Calculated properties

| crystal | space group | case | method | remark | result | experimental value |
|---|---|---|---|---|---|---|
| NaLi2AcBi2 | P-3m1 | - | SCAN | - | ΔEf -0.80 eV per atom | - |
| K2PdCd2Cl8 | C2/m, no. 12 | - | r2SCAN | - | lowest zone-centre optic mode frequency (negative when imaginary) -64.15 cm⁻¹ | - |
| MgMnRh2 | R-3m, no. 166 | - | HSE06 | - | density of electronic states g(E) within roughly 0.4 eV on either side of the Fermi level 0.346 states/eV per atom; largest local magnetic moment (spin contribution) 4.275 Bohr magnetons | - |
| CrBi3Se6S2 | C2/m, no. 12 | at the lattice parameters of CrSb3Se6S2 | vdW-DF2 | - | density of electronic states g(E) within roughly 0.4 eV on either side of the Fermi level 0.546 states/eV per atom; degree of spin polarisation around EF 11.08 %; largest local magnetic moment (spin contribution) 2.559 Bohr magnetons | - |
| Zn6SSe2Te3 | Pm, no. 6 | +3% (001) biaxial strain | PBEsol | - | longest center-to-vertex distance in the Te coordination polyhedron 2.706 Å; out-of-plane strain ε⊥ for the (001) orientation -1.817 % | - |
| LaCoAl4 | Cmcm, no. 63 | - | SevenNet-l3i5 (machine-learned potential) | - | lowest zone-centre optic mode frequency (negative when imaginary) 69.03 cm⁻¹ | - |
| m-hafnium dioxide | - | - | PBEsol | - | ΔE vs. fluorite phase -69.45 meV/atom | - |
| PtCo5Al6 | Cmmm, no. 65 | P = 2 GPa | r2SCAN | - | longest center-to-vertex distance in the Co coordination polyhedron 2.879 Å; ΔV/V -1.053 % | - |
| Ta7Mo | P4/mmm | +2% biaxial strain in the (001) plane | r2SCAN | - | density of electronic states g(E) within roughly 0.2 eV on either side of the Fermi level 1.194 states/eV per atom; avg. in-plane stress (+ = tension) 4.698 GPa | - |
| Ag2SnS2Te | Cmc21, no. 36 | uniaxial [100] strain of +1.5%, laterally clamped | SCAN0 | - | calculated direct gap Eg,dir 1.981 eV | - |
| NbTa2SiC4 | P3m1 | - | LAK | - | calculated E_gap 0.00 eV | - |
| cadmium aluminum oxide (CdAl2O4) | Imma, no. 74 | - | PET-OMat-S (machine-learned potential) | - | compression modulus 174 GPa | - |
| Mo2Cu3Ni3 | P-6m2, no. 187 | - | r2SCAN | - | crystal density 9.552 g cm⁻³; average distance from each atom to its closest neighbor 2.541 Å; lattice parameter a 5.176 Å; lattice constant c 4.185 Å; average nearest-neighbor distance at the 12-coordinate Cu site 2.582 Å | - |
| C2H3P | Cmc21 | at 1.5 GPa | rVV10 | without LO-TO splitting | maximum zone-center phonon frequency (no LO-TO splitting) 2952 cm⁻¹ | - |
| AgCd2InS4 | Cm | - | PBEsol+D3(BJ) | - | calculated E_gap 0.31 eV | - |
| hcp cadmium metal | - | P = 1.5 GPa | optB88-vdW | - | density of electronic states g(E) within roughly 0.2 eV on either side of the Fermi level 0.312 states/eV per atom | - |
| wurtzite gallium(III) phosphide | - | P = 4 GPa | GLLB-SC | - | calculated direct gap Eg,dir 2.405 eV | GaP (wurtzite, P63mc): band gap = 2.13 eV (nanostructure, 4 K) |
| CoNiAl5 | R3m, no. 160 | - | PBEsol | - | net magnetic moment μ 0.07 μB/atom | - |
| MgCdSe2 | P3m1 | - | GW (G₀W₀@PBE) | - | calculated E_gap 2.42 eV | - |
| Hg2Ga3AlIn2 | Immm, no. 71 | - | vdW-DF-cx | doubtful: it includes the strain energy of another functional's geometry | ΔEf 0.06 eV per atom | - |
| Sc4As2SbSe | P2/m | +3.6% biaxial strain in the (001) plane | PET-OMat-S (machine-learned potential) | - | elastic strain energy 21.44 meV/atom; avg. in-plane stress (+ = tension) 4.283 GPa | - |
| Ca4CuO5 | I4/m | - | r2SCAN | - | largest local magnetic moment (spin contribution) 0.618 Bohr magnetons | - |
| ZnCdVN3 | Cm, no. 8 | - | SevenNet-0+D3(BJ) (machine-learned potential) | - | compression modulus 129 GPa | - |
| Sr3CdV4O12 | P4/mmm, no. 123 | - | PBE+U | - | lattice parameter a 5.599 Å; lattice constant c 7.584 Å | - |
| Pd6SbTe2 | I4mm | +1% biaxial strain in the (001) plane | r2SCAN | - | lattice parameter a 4.166 Å; lattice constant c 20.05 Å; crystal density 9.695 g cm⁻³; average distance from each atom to its closest neighbor 2.699 Å; shortest bond length from Sb to its first coordination sphere 2.793 Å; longest center-to-vertex distance in the Sb coordination polyhedron 2.946 Å | - |
| iron(III) arsenate (FeAsO4) | C2, no. 5 | at the lattice parameters of FePO4 | LC-ωPBE | - | calculated E_gap 9.91 eV | - |
| VFe3 | I4/mmm, no. 139 | - | PBEsol | doubtful | volume per atom 11.3 Å³/atom | - |
| ZrSnTe4 | Cmc21 | +1.5% uniaxial strain along [010] | HSE06+D3 | - | calculated E_gap 0.69 eV | - |
| titanium digermanide (TiGe2) | I4/mmm, no. 139 | - | WC | - | volume per atom 15.8 Å³/atom | TiGe2 (Fddd): volume = 15.97 Å³/atom (diffraction) |
| Zr6O3N | R32, no. 155 | R32 site ordering, fraction of unlike pairs = 0% | PBEsol | - | volume per atom 14.1 Å³/atom | - |
| SbSe | Imm2, no. 44 | -1.5% (010) biaxial strain | LAK | - | density of electronic states g(E) within roughly 0.2 eV on either side of the Fermi level 0.047 states/eV per atom | - |
| Mg4Se2I3Br | Cm | - | PET-OMat-S+D3(BJ) (machine-learned potential) | - | Hill-averaged shear modulus GH 15.27 GPa; Hill Young's modulus EH 38.56 GPa; polycrystalline Poisson's ratio ν (Hill average) 0.262 | - |